Ba3Dy2P4S16 (Pbcn) by PBE0 -> volume 25 Å³/atom [experimental value: volume 24.72 Å³/atom (293 K, diffraction)]
C14 ScMn₂ by B3LYP -> volume 19 Å³/atom
TaCl₄ (C2/m, #12) by AM05 (remark: it relaxed far from the starting structure) -> volume 57 Å³/atom [experimental value: volume 24.57 Å³/atom (diffraction)]
Magnéli phase W₁₈O₄₉ by r2SCAN+U -> volume 13 Å³/atom [experimental value: volume 13.16 Å³/atom (diffraction)]
rutile-type OsO₂ by MS2 -> volume 11 Å³/atom [experimental value: volume 10.75 Å³/atom (diffraction)]
Cs₂HgSn₃Se₈ (P2₁2₁2₁, #19) by vdW-DF2 -> volume 38 Å³/atom [experimental value: volume 33.20 Å³/atom (293 K, diffraction)]
NH₆AsO₄ (I-42d, #122) by vdW-DF-cx -> volume 9 Å³/atom [experimental value: volume 9.53 Å³/atom (diffraction)]
pretulite (ScPO₄) by vdW-DF3-opt2 -> volume 11 Å³/atom [experimental value: volume 10.43 Å³/atom (diffraction)]
gray As (R-3m) by vdW-DF3-opt2 -> volume 22 Å³/atom [experimental value: volume 21.33 Å³/atom (78 K, diffraction)]
Ba₂BiInS₅ (Cmc2₁, #36) by GGA-PBE -> volume 28 Å³/atom [experimental value: volume 27.36 Å³/atom (293 K, diffraction)]
cotunnite-type ThS₂ by r2SCAN+D4 -> volume 22 Å³/atom [experimental value: volume 22.25 Å³/atom (diffraction)]
skutterudite CoAs₃ by r2SCAN+rVV10 -> volume 17 Å³/atom [experimental value: volume 17.20 Å³/atom (diffraction)]
Pb₃Bi(PO₄)₃ (Cc, #9) by r2SCAN meta-GGA -> volume 15 Å³/atom
Li2TiGeO5 (P4/nmm) by r2SCAN+D4 -> volume 11 Å³/atom
Ca4Al6WO16 (I-43m) by rVV10 -> volume 16 Å³/atom [experimental value: volume 14.85 Å³/atom (diffraction)]
VOCl (Pmmn, #59) by BLYP (remark: it relaxed far from the starting structure) -> volume 29 Å³/atom [experimental value: volume 16.44 Å³/atom (diffraction)]
Hf2InC MAX phase (P63/mmc) by PBE+D3 -> volume 17 Å³/atom
Na₂SiO₃ (Cmc2₁, #36) by LAK -> volume 13 Å³/atom [experimental value: volume 12.58 Å³/atom (diffraction)]
KCu₄AsS₄ (P2₁, #4) by r2SCAN+rVV10 -> volume 19 Å³/atom [experimental value: volume 19.65 Å³/atom (293 K, diffraction)]
YNiSb (F-43m, #216) by r2SCAN+rVV10 -> volume 21 Å³/atom [experimental value: volume 20.96 Å³/atom (diffraction)]
SmCrO3 (Pnma) by vdW-DF3-opt2 -> volume 11 Å³/atom [experimental value: SmCrO3 (Pm-3m): volume 11.50 Å³/atom (diffraction)]
β-GaS by MACE-MPA-0 (a learned potential that was trained on PBE), at its own relaxed structure and not DFT's -> volume 24 Å³/atom [experimental value: volume 21.57 Å³/atom (diffraction)]
PdCrO2 (R-3m) by vdW-DF-cx -> volume 11 Å³/atom
Na₂In₂GeS₆ (Cc, #9) by AM05 -> volume 26 Å³/atom [experimental value: volume 25.07 Å³/atom (293 K, diffraction)]